Computed values

When Cu2ZnTiS2Se2 (Ama2) is calculated with HSE06 hybrid DFT, the max. atomic spin moment ms is 0.421 Bohr magnetons.
We ran HSE06 hybrid DFT on Mn16SnGe (C2/m) (+1.2% uniaxial strain along [010]) and found that its theoretical band gap is 0.00 eV.
We ran r2SCAN meta-GGA on In₄Al₃Sb₂As₅ (R3m) (under biaxial strain of -0.8% in the (10-10) plane) and found that its length of lattice vector c is 73.09 Å, its density is 4.979 g/cm³, its average nearest-neighbor distance is 2.566 Å, its shortest Al–neighbor distance in the first coordination shell is 2.438 Å, its longest center-to-vertex distance in the Al coordination polyhedron is 2.660 Å and its perpendicular strain ε⊥ along the (10-10) normal is 0.609 %.
When Zr₂MoGe₆ (C222) is calculated with BLYP, the V/N is 18.6 Å³ per atom.
When unstrained InNbO4 (P2/c) is measured, the volume is 11.96 Å³/atom (diffraction). When monoclinic InNbO₄ (under biaxial strain of +1% in the (001) plane) is calculated with PET-MAD-S 1.6 (machine-learned potential), the V/N is 12.2 Å³ per atom.
We ran vdW-DF2 on CrBi3Se6S2 (C2/m) and found that its electronic density of states near the Fermi level (within about 0.4 eV) is 0.564 states/eV per atom, its spin polarization near the Fermi level is 13.79 % and its max. atomic spin moment ms is 2.623 Bohr magnetons.
When TaCu (Cmcm) is calculated with r2SCAN meta-GGA, the V/N is 14.8 Å³ per atom.
We ran DFT (PBEsol) on La₄NbZrO₁₀ (Amm2) and found that its electronic density of states near the Fermi level (within about 0.4 eV) is 0.365 states/eV per atom.
We ran PET-OMat-S (machine-learned potential) on Sr₂Au₁₀AlGa (P-4m2) (-1% strain applied along the [001] axis) and found that its E(ε) − E(0) is 0.727 meV atom⁻¹ and its uniaxial stress (tension positive) is -1.154 GPa.
We ran r2SCAN meta-GGA on GaBPAs (R3m) (under biaxial strain of +1.2% in the (0001) plane) and found that its lowest ω_opt(Γ) (< 0 if imaginary) is 109.2 cm^-1.
We ran GFN1-xTB (tight binding) on CaMgTi₄O₈ (Amm2) and found that its V/N is 8.2 Å³ per atom.
When Ba₄TiSn₂RuO₁₂ (R-3m) is calculated with DFT (PBEsol), the V/N is 14.1 Å³ per atom.
When HfNi₂Si₂ (I4/mmm) is calculated with vdW-DF2, the V/N is 14.4 Å³ per atom.
When C₄₆H₂₆Br₆N₈O₁₂ (P-1) (under an applied pressure of 2 GPa) is calculated with HSE06+D3(BJ), the theoretical band gap is 2.17 eV.
We ran r²SCAN0 on Y₆ScInN₈ (P2/m) and found that its theoretical direct gap Eg,dir is 2.460 eV.
We ran HSE06 hybrid DFT on MgSrO₄ (C2/m) (under an applied pressure of 12 GPa) and found that its theoretical band gap is 4.08 eV.
We ran DFT-LDA on MoPt₅Cu₄ (P4/mmm) and found that its theoretical band gap is 0.00 eV.
When ZrNbMn₂ (P4/mmm) is calculated with DFT (PBEsol), the formation energy from the elements is -0.12 eV atom⁻¹.
We ran HSE06 hybrid DFT on Li2Si3O7 (Pbcm) (-0.8% uniaxial strain along [100]) (remark: doubtful) and found that its reciprocal of the direction-averaged inverse hole effective mass is 4.493 m_0.
When HfSnS4 (P2/m) is calculated with r²SCAN+rVV10, the V/N is 22.9 Å³ per atom.
We ran rMS-RPBEl on Ir₇Ga (Fm-3m) and found that its V/N is 14.0 Å³ per atom.
We ran DFT (PBEsol) on Mg₂HgZnS₄ (I-42m) (applied [100]–[001] shear of +1.5%) and found that its reciprocal of the direction-averaged inverse hole effective mass is 0.434 m_0, its E(ε) − E(0) is 0.453 meV atom⁻¹ and its shearing stress is 0.434 GPa.
When Mn₂FePtPd₂ (P4mm) is calculated with mBEEF (remark: not the ground state; doubtful: it includes the strain energy of another functional's geometry), the formation energy from the elements is -0.43 eV atom⁻¹.
When SrAs₄O₆Br₂ (I4/mmm) is calculated with r2SCAN meta-GGA (remark: doubtful: it includes the strain energy of another functional's geometry), the formation energy from the elements is -1.16 eV atom⁻¹.